Calculated properties

[SOGGA] C₃Cl₆ in P1̄ (remark: doubtful): harmonic average of the effective mass of holes over crystal directions = 3.991 m0
[GGA-PBEsol] cubic perovskite NiAgF₃ in Pm3̄m: heat of formation = -1.32 eV per atom
[GGA-PBEsol] Y3Tl in Pm-3m, -1.5% biaxial strain in the (111) plane (remark: without LO-TO splitting): highest Γ-point phonon frequency = 182 cm^-1
[EAM (force field)] MgPd₂Ag intermetallic in F4̄3m (remark: doubtful: the cell is unstable against strain in DFT): isotropic shear modulus μ (Hill approximation) = 19.99 GPa, Hill-averaged Young's modulus = 56.80 GPa, ν_VRH = 0.421
[r²SCAN+rVV10] vanadium tantalum niobium oxide V₂TaNbO₈ in Cmm2, no spin: DOS within ~0.4 eV of E_F = 0.564 states/eV per atom
[r²SCAN] LaAu₂Cu₂ intermetallic in I4/mmm: heat of formation = -0.41 eV per atom
[PET-OMAD-S (machine-learned potential)] CaB₂Se₄ in I4/m: incompressibility = 29 GPa
[HSE] Ni₃PdZr₂HfP₄ in Pm: DOS within ~0.4 eV of E_F = 0.153 states/eV per atom
[r²SCAN] HfZrPt2AlBi in I-4, +1% uniaxial strain along [001]: harmonic average of the effective mass of holes over crystal directions = 0.542 m0, energy relative to the unstrained structure = 0.952 meV/atom, uniaxial tensile stress (negative in compression) = 1.433 GPa
[r²SCAN] Ru21B6Sn2 in Fm-3m: theoretical band gap E_g = 0.00 eV
[HSE] scandium niobium oxide ScNbO₄ in Cmmm: theoretical minimum direct band gap = 3.753 eV, harmonic average of the effective mass of holes over crystal directions = 1.923 m0 [experiment: ScNbO4 (monoclinic wolframite-type, P2/c): band gap = 4.8 eV (powder, UV-vis diffuse reflectance)]
[GGA-PBEsol] WCu3 in Pmmn, on the lattice of TiCu3: theoretical band gap E_g = 0.00 eV
[GGA-PBEsol] Mn2Hg3Se2Te3 in C2/m: magnetic moment per atom = 0.55 Bohr magnetons per atom
[G0W0+BSE] GaSF in P3m1: n at 589 nm including e–h interaction = 2.068
[GGA-PBEsol] Fe₃PtNi₂ intermetallic in Cmmm, +3.6% shear strain between [001] and [100]: average nearest-neighbour interatomic distance = 2.481 Å, shortest bond length from Fe to its first coordination sphere = 2.456 Å, longest Fe bond length in the first coordination shell = 2.605 Å
[DFT-LDA] CsCNS in Pbcm: average volume per atom = 23.4 Å^3/atom [experiment: CsCNS (Pnma): volume = 26.31 Å³/atom (diffraction)]